Calculated properties

tetragonal AgIn₆Sb (space group P4/mmm); MACE-MPA-0 (machine-learned potential) (remark: doubtful: it relaxed to a cell whose proportions differ from the given one's by over 8%); lowest optical phonon at the zone centre (negative if imaginary) -26.61 cm⁻¹
tetragonal HfFePtSi₂ (space group I4̄m2); DFT-HSE06; formation energy -0.59 eV per atom
GaSnO3 (space group P-31m); DFT-PBEsol; hole mass (harmonic mean over directions) 0.765 m_e; shear modulus (Hill average) 37.32 GPa; Young's modulus (Hill average) 99.66 GPa; elastic constant C11 201.2 GPa; elastic constant C12 80.29 GPa
trigonal SrPd₂O₆ (space group P3̄1m); DFT-PBEsol; volume 13.7 Å³ per atom
tetragonal Sc₃Ag₂ (space group I4/mmm); DFT-r2SCAN; density 5.508 g/cm³; mean distance to the nearest neighbour 2.961 Å; lattice constant a 3.584 Å; lattice constant c 16.45 Å; mean distance from the Sc site to its 8 nearest neighbours 3.069 Å
trigonal SnTiMoSe₆ (space group P3m1), on the lattice of SnZrMoSe6; r2SCAN+rVV10 (remark: doubtful); density of states within about 0.2 eV of the Fermi level 0.281 states/eV per atom; spin polarisation near the Fermi level -22.75 %; largest spin moment on one atom 0.125 μB
monoclinic benzene (C₆H₆); HSE06+BSE; binding energy of the lowest direct exciton 2.188 eV; energy of the lowest bright exciton 4.670 eV; refractive index at 589 nm with excitons 1.839
rhombohedral MnCo₄In₃ (space group R3̄m), +1.5% biaxial strain in the (0001) plane, other dimensions held; DFT-r2SCAN; calculated band gap 0.00 eV
monoclinic Y₃Sc₂SiTe₅ (space group C2/m); DFT-r2SCAN; lattice constant a 13.54 Å; lattice constant b 5.998 Å; lattice constant c 8.489 Å; density 5.203 g/cm³; mean distance to the nearest neighbour 2.904 Å; β of the conventional cell 108.7 °
triclinic C₄H₈N₂O₂Se (space group P1̄), at 1.5 GPa; r2SCAN+D3(BJ)-ATM (remark: doubtful); electron effective mass 3.68 electron masses
tetragonal Na₂InScSe₄ (space group I4̄); AM05 (remark: doubtful: it relaxed to a cell whose proportions differ from the given one's by over 8%); formation energy -1.06 eV per atom
monoclinic Cs₂H₂Te (space group C2/c); sX-LDA; electron effective mass 0.57 electron masses
orthorhombic HfSe₃ (hafnium triselenide) (space group Cmcm), +1% biaxial strain in the (010) plane; HSE06+D3; longest distance from Hf to its first shell of neighbours 2.875 Å; strain normal to the (010) plane -0.455 %
trigonal CSe₂ (carbon diselenide) (space group P3̄m1); DFT (LDA) (remark: doubtful: it includes the strain energy of another functional's geometry); formation energy 1.34 eV per atom
orthorhombic Au₅SnAs₂ (space group Immm); DFT-HSE06; calculated band gap 0.00 eV
tetragonal Ag₆SnSO₈ (space group I4₁/amd), +1% biaxial strain in the (110) plane; MACE-MPA-0 (machine-learned potential); volume 15.5 Å³ per atom
orthorhombic Ti₃SiB (space group Cmcm); DFT-PBEsol (remark: without LO-TO splitting); highest zone-center phonon 633 cm⁻¹
hexagonal ScP (scandium monophosphide) (space group P6₃/mmc); PET-OMat-S (machine-learned potential) (remark: without LO-TO splitting); highest zone-center phonon 333 cm⁻¹
tetragonal Mg₂BiI (space group P4/mmm); TM; volume 27.9 Å³ per atom
B2 RhGa (space group Pm-3m); GAM; formation energy -1.00 eV per atom; vs experiment: formation enthalpy -146.4 kJ/mol (powder, high-temperature direct synthesis calorimetry)
monoclinic C₆H₁₆ClIN₂Zn (space group C2/c), at 3 GPa; SevenNet-l3i5+D3(BJ) (machine-learned potential) (remark: without LO-TO splitting); highest zone-center phonon 3157 cm⁻¹
Sc3Cu4 (space group I4/mmm); DFT-HSE06; calculated band gap 0.00 eV
cubic HfIrCuIn (space group F4̄3m); PET-OMat-S (machine-learned potential); formation energy -0.42 eV per atom
monoclinic Rh₃Cu₇ (space group Cm); DFT (LDA); density of states within about 0.2 eV of the Fermi level 0.800 states/eV per atom
Mn3Pt5 (space group P4/mmm); PBEsol+DMFT (remark: not the ground state); largest lasting moment of a d shell in the paramagnet 3.938 μB; largest instantaneous moment of a d shell 4.047 μB
trigonal In₆Rh₂Pt (space group P3̄m1); DFT-HSE06; calculated band gap 0.00 eV
monoclinic BiAs₃Te₆ (space group P2₁/m); optPBE-vdW; hole mass (harmonic mean over directions) 0.426 m_e
orthorhombic Sc₁₀Bi₅Sb₃Te₂ (space group Amm2); DFT-PBEsol; volume 25.3 Å³ per atom
tetragonal SrNiSn₂Ge (space group I4mm); DFT-PBEsol; formation energy -0.51 eV per atom
monoclinic VMo₂ (space group P2₁/m); RPA@r2SCAN; energy relative to the I4/mmm structure 11.15 meV/atom
nickeline (nickel monoarsenide), +3% biaxial strain in the (10-10) plane, other dimensions held; DFT-r2SCAN (remark: without LO-TO splitting); highest zone-center phonon 243 cm⁻¹
monoclinic CuCr₂S₄ (copper thiochromite) (space group C2/m); DFT-PBEsol (remark: not the ground state); formation energy -0.59 eV per atom